Calculated properties

(100)-oriented GeSi₂C₂Sn surface (Imm2, #44), 9.3 Å film by SevenNet-l3i5 (machine-learned potential) → E_surf 1.25 J m⁻²
rhombohedral MoS₂, freestanding sheet, 1 layer by DFT-LDA → EA 4.38 eV [measured: MoS2 (P63/mmc): electron affinity = 4 eV]
(112̄0)-oriented NaAuSe surface (P6₃/mmc, #194), 8.8 Å film by HSE → ionization energy 5.82 eV
(001)-oriented Ru₂Pt surface (Immm, #71), 16.5 Å film by DFT-LDA → D(E) averaged from about 0.2 eV below to about 0.2 eV above E_F 1.352 states/eV per atom
(100)-oriented bronze-phase TiO₂ surface, 17.6 Å film by GGA-PBE → EA 4.72 eV [measured: TiO2 (phase not stated): electron affinity = 4 eV]
HfTiN₂ (C2, #5), V_Ti⁰ (site 1 of 3), 36-atom cell by GGA-PBEsol → D(E) averaged from about 0.4 eV below to about 0.4 eV above E_F 0.353 states/eV per atom
AlInGa₂Cu₂O₈ (Pm, #6) by MACE-MPA-0 (machine-learned potential) → V/N 11.2 Å³ per atom
PdSe2 (Pa-3), (100) surface, 12.4 Å film by r²SCAN → work function 5.06 eV [measured: PdSe2 (puckered pentagonal layered, Pbca): work function = 4.88 eV (film, 20 layers, Kelvin probe force microscopy)]
Si₂CGe (P3m1, #156), V_Ge⁰, 36-atom cell, from the pure elements by GGA-PBEsol (remark: doubtful) → defect formation enthalpy ΔH_f -1.73 eV
ScS (R3̄m, #166), Ti_Sc, under +3% of biaxial strain in the (111) plane, 25% Ti by AM05 → D(E) averaged from about 0.4 eV below to about 0.4 eV above E_F 0.736 states/eV per atom, spin polarization ratio near the Fermi energy 16.83 %, total spin magnetic moment of the cell 1.071 μB, highest spin moment of any atom 0.811 μB
In₂SSe₂ (Cm, #8), freestanding sheet, 1 layer by DFT-LDA (remark: doubtful) → EA 5.53 eV
(001)-oriented K2NiF4-type Ba₂RuO₄ surface, 13.3 Å film by GGA-PBEsol → D(E) averaged from about 0.2 eV below to about 0.2 eV above E_F 0.581 states/eV per atom